Simulation summary

Al3GaS6 [Cm, monoclinic], (010) surface plane, t_film = 3.6 Å
functional: DFT (PBEsol)
E_vac − E_VBM: 5.60 eV

Pb2CdS2Se [P3m1], neutral S vacancy (next to 6 Pb), 24-atom cell
functional: HSE06@PBE
computed largest energy gap near the Fermi level: 0.647 eV
computed occupied-unoccupied gap: 0.647 eV

SrBa3Cl8 [Pm-3m, cubic]
functional: DFT (PBEsol)
theoretical density: 3.558 g cm⁻³
average nearest-neighbor distance ⟨dNN⟩: 3.055 angstrom
lattice parameter a: 7.150 angstrom
mean separation ⟨d⟩ between strontium and its 8 closest neighbors: 3.034 angstrom
mean separation ⟨d⟩ between barium and its 8 closest neighbors: 3.117 angstrom

TaMo2 [Cmcm], (001) surface, 11.2 Å film
functional: WC
remark: doubtful: it includes the strain energy of another functional's geometry
E_surf: 3.20 J/m2

Hf4CN [Cmmm], (010) surface, 11.3 Å film
functional: SevenNet-l3i5 (machine-learned potential)
E_surf: 1.16 J/m2

Y2Sc3InN6 [Cm], neutral Y vacancy (site 1 of 2), 24-atom cell
functional: DFT (PBE)
mean outward relaxation of the nearest neighbours around the defect: 0.140 angstrom
largest atomic shift in the host crystal: 0.170 angstrom

SrRuO3 [Imma], N substituting for O (5-fold site), 1 in 18
functional: r2SCAN meta-GGA
lattice parameter a: 5.582 angstrom
b-axis length: 7.724 angstrom
c: 5.629 angstrom
avg. dopant–NN distance (2 neighbors): 1.783 angstrom
atomic volume change ΔΩ/Ω0: 0.011 %

Ga5AlZnAgHf4 [P-1, triclinic]
functional: PET-OMAD-S (machine-learned potential)
heat of formation: -0.40 eV per atom

NaRbHI [P4mm, tetragonal]
functional: rSCAN
computed electronic band gap: 3.71 eV

B2 CoFe, Mn at the Fe position (MnFe), 1 in every 16 substituted
functional: DFT (PBEsol)
energy of substitution: 0.03 eV

Sn2S3Se [Imm2, orthorhombic], neutral missing Sn atom (VSn) (next to 5 S and 1 Se), calculated in a cell of 24 atoms
functional: PBEsol+D3(BJ)
computed occupied-unoccupied gap: 0.000 eV

NiClBr [R3m]
functional: LDA+U
maximum local spin moment: 1.656 μ_B

Zr5HfC2N4 [Pm, monoclinic]
functional: r2SCAN meta-GGA
theoretical density: 8.031 g cm⁻³
average nearest-neighbor distance ⟨dNN⟩: 2.292 angstrom
lattice parameter a: 5.664 angstrom
b-axis length: 3.265 angstrom
c: 7.990 angstrom
interaxial angle β in the conventional cell: 90.01 °

Ga2AlAs2Sb [I-4m2], (100) surface, 4.2 Å film
functional: PET-OMat-S+D3(BJ) (machine-learned potential)
E_surf: 0.67 J/m2

TaScC2 [P63/mmc, hexagonal], neutral Sc on the Ta site (ScTa), supercell size: 32 atoms, reference: pure elements
functional: PET-OMAD-S (machine-learned potential)
E_form: 0.81 eV

GaInBP3 [P3m1, trigonal]
functional: DFT (PBEsol)
heat of formation: -0.02 eV per atom

β-GaS [P63/mmc], sheet, 4 layers
functional: r²SCAN+D3(BJ)-ATM
E_vac − E_VBM: 5.96 eV
lab value: GaS (P63/mmc): ionisation energy = 6.5 eV (ultraviolet photoemission in ultrahigh vacuum)

zincblende AlP [F-43m, cubic]
functional: GLLB-SC
average electron effective mass: 0.33 m_e

GaInAsBi [R3m, rhombohedral], (11-20) surface plane, t_film = 8.9 Å
functional: PET-MAD-S 1.6 (machine-learned potential)
E_surf: 0.45 J/m2

GeSi3 [Imm2, orthorhombic], (010) surface plane, slab thickness 12.8 Å, H-passivated
functional: PET-MAD-S 1.6 (machine-learned potential)
surface energy γ relative to the bulk crystal and gas-phase H2: 0.266 J/m2

SnInK [F-43m, cubic], neutral K on the In site (KIn), calculated in a cell of 24 atoms
functional: DFT (PBE)
mean outward relaxation of the nearest neighbours around the defect: 0.150 angstrom
largest atomic shift in the host crystal: 0.150 angstrom

Sc5YN6 [Cmmm, orthorhombic]
functional: DFT (PBEsol)
density of states N(E) averaged over approximately EF ± 0.4 eV: 0.046 states/eV per atom

NbTi5N6 [C2/m, monoclinic]
functional: DFT (PBEsol)
density of states N(E) averaged over approximately EF ± 0.4 eV: 0.414 states/eV per atom

Zn2PI [P3m1, trigonal], (11-20) surface plane, t_film = 6.0 Å
functional: PET-OMat-S (machine-learned potential)
E_surf: 0.25 J/m2

Hf2CSi [Pmn21, orthorhombic], Bi at the Si position (BiSi), 1 in every 8 substituted
functional: DFT (PBEsol)
density of states N(E) averaged over approximately EF ± 0.4 eV: 0.467 states/eV per atom

marcasite-type FeSe2 [Pnnm], neutral Se interstitial, 24-atom cell
functional: r2SCAN meta-GGA
remark: doubtful
total spin magnetic moment of the cell: 2 μ_B

GeO2 [P6422, hexagonal]
functional: SevenNet-l3i5 (machine-learned potential)
heat of formation: -1.56 eV per atom
lab value: GeO2 (hexagonal, P3121): formation enthalpy = -132.58 kcal/mol (298 K, fluorine bomb calorimetry)

WFeCo2P2 [Pmn21], (100) surface, 5.4 Å film
functional: DFT (PBEsol)
magnetization M: 0.13 μB per atom

GaAlIn2Sb3As [P1, triclinic], Si at the In position (SiIn) (next to 1 As and 3 Sb), 1 in every 8 substituted
functional: DFT-LDA
remark: doubtful: it includes the strain energy of another functional's geometry
energy of substitution: 1.03 eV

AlGaNP [R3m, rhombohedral]
functional: DFT (PBE)
remark: without LO-TO splitting
top zone-centre optical mode: 651 cm⁻¹

zincblende BeSe [F-43m, cubic], neutral Be on the Se site (BeSe), calculated in a cell of 54 atoms
functional: r²SCAN+D3(BJ)
total spin magnetic moment of the cell: 2 μ_B
maximum local spin moment: 0.371 μ_B

PtAu [R-3m]
functional: DFT (PBEsol)
lattice parameter a: 2.808 angstrom
c: 13.99 angstrom
theoretical density: 20.45 g cm⁻³
average nearest-neighbor distance ⟨dNN⟩: 2.808 angstrom
min. internuclear distance: 2.808 angstrom